Computed values

GFN1-xTB (tight binding) run on hcp Cu (P63/mmc), biaxial ε_∥ = +1.6%, (0001) plane finished: atomic volume = 14.2 A^3/atom [experiment: unstrained Cu (Fm-3m): volume = 11.58 Å³/atom (diffraction)]
PET-OMat-S (machine-learned potential) run on Zn4HgSnS6 (P-3m1) finished: atomic volume = 18.9 A^3/atom